{"formula": "Sc₂Te", "sg": "No. 139", "case": "-3% (001) biaxial strain", "xc": "r2SCAN", "average volume per atom [Å3/atom]": 22}
{"formula": "RbAgTe", "sg": "P4/nmm", "xc": "PBEsol", "average volume per atom [Å3/atom]": 31}
{"formula": "AgAuIn2Te4", "sg": "Fmm2", "xc": "r2SCAN", "average volume per atom [Å3/atom]": 35}
{"formula": "Al3P2As", "sg": "Imm2", "case": "-0.8% biaxial strain in the (001) plane", "xc": "r2SCAN", "average volume per atom [Å3/atom]": 21}
{"formula": "InY₂Mg", "sg": "No. 71", "xc": "PET-OMat-S (machine-learned potential)", "average volume per atom [Å3/atom]": 27}
{"formula": "HgCdC₄N₄S₄", "sg": "No. 82", "xc": "MACE-MPA-0 (machine-learned potential)", "remark": "doubtful: it relaxed to a cell whose proportions differ from the given one's by over 8%", "average volume per atom [Å3/atom]": 22}
{"formula": "VCo₂Si₃", "sg": "No. 115", "xc": "r2SCAN+rVV10", "average volume per atom [Å3/atom]": 13}
{"formula": "Al₆PAs₄Sb", "sg": "No. 156", "xc": "HSE06", "average volume per atom [Å3/atom]": 24}
{"formula": "Pt₂ZrGe₃", "sg": "No. 6", "xc": "HSE03", "average volume per atom [Å3/atom]": 19}
{"formula": "InCoSi", "sg": "No. 11", "case": "+3% (010) biaxial strain", "xc": "PBEsol", "average volume per atom [Å3/atom]": 16}
{"formula": "orthorhombic NiSi", "sg": "No. 62", "case": "+1.5% (001) biaxial strain", "experiment": "unstrained NiSi (Pnma): volume = 12.09 Å³/atom (diffraction)", "xc": "HSE12s", "remark": "doubtful: it relaxed to a cell whose proportions differ from the given one's by over 8%", "average volume per atom [Å3/atom]": 12}
{"formula": "ZnO", "case": "+0.8% (11-20) biaxial strain", "experiment": "unstrained ZnO (P63mc): volume = 11.80 Å³/atom (diffraction)", "xc": "PET-OMAD-S (machine-learned potential)", "average volume per atom [Å3/atom]": 12}
{"formula": "Zn₃MgSe₃Te", "sg": "No. 38", "case": "-3% (001) biaxial strain", "xc": "r2SCAN", "average volume per atom [Å3/atom]": 24}
{"formula": "HfSiC₂", "sg": "No. 156", "case": "[0001] axis strained uniaxially by -0.5%", "xc": "PET-OMAD-S+D3(BJ) (machine-learned potential)", "average volume per atom [Å3/atom]": 13}
{"formula": "ordered Sn₀.₁₂₅Si₀.₈₇₅", "sg": "No. 146", "case": "+4.5% (0001) biaxial strain", "xc": "GFN1-xTB (tight binding)", "average volume per atom [Å3/atom]": 22}
{"formula": "PtLaSi", "sg": "No. 109", "xc": "HSE06", "average volume per atom [Å3/atom]": 22}
{"formula": "Bi₃Cd₂Ca₂K₄Sb", "sg": "No. 42", "xc": "HSE06", "average volume per atom [Å3/atom]": 36}
{"formula": "Ni₅GeSn", "sg": "No. 123", "xc": "PBEsol", "average volume per atom [Å3/atom]": 13}
{"formula": "RbVCl6", "sg": "F-43m", "xc": "MACE-MPA-0 (machine-learned potential)", "average volume per atom [Å3/atom]": 32}
{"formula": "CdCaO₂", "sg": "No. 123", "xc": "r2SCAN+D3(BJ)", "average volume per atom [Å3/atom]": 13}
{"formula": "InCu₄Pd", "sg": "No. 216", "xc": "SevenNet-0 (machine-learned potential)", "average volume per atom [Å3/atom]": 14}
{"formula": "ordered InP₀.₈Sb₀.₂", "sg": "No. 82", "xc": "HSE06", "average volume per atom [Å3/atom]": 27}
{"formula": "TiCsFrCl₆", "sg": "No. 216", "xc": "optB86b-vdW", "average volume per atom [Å3/atom]": 30}
{"formula": "PtGdMgGe₂", "sg": "No. 119", "xc": "HSE06", "average volume per atom [Å3/atom]": 19}
{"formula": "CdMnSr₂O₂Se₂", "sg": "No. 8", "xc": "HSE06", "average volume per atom [Å3/atom]": 22}
{"formula": "Ni₂LaP₂", "sg": "No. 139", "experiment": "volume = 15.47 Å³/atom (diffraction)", "xc": "WC", "average volume per atom [Å3/atom]": 15}
{"formula": "Sc2InYN4", "sg": "Cmmm", "xc": "r2SCAN", "average volume per atom [Å3/atom]": 13}
{"formula": "GaIrBe₄", "sg": "No. 216", "xc": "PBEsol", "average volume per atom [Å3/atom]": 9}
{"formula": "InAlO3", "sg": "R3m", "case": "-2.4% biaxial strain in the (11-20) plane", "xc": "LAK", "average volume per atom [Å3/atom]": 11}
{"formula": "TiMo3B4", "sg": "Pmm2", "xc": "HSE06", "average volume per atom [Å3/atom]": 10}
{"formula": "Ge₉C", "sg": "No. 160", "case": "[0001] axis strained uniaxially by -0.8%", "xc": "HSE06", "average volume per atom [Å3/atom]": 21}
{"formula": "ZrAs₂O₆F₂", "sg": "No. 164", "case": "at a pressure of 8 GPa", "xc": "LDA", "average volume per atom [Å3/atom]": 11}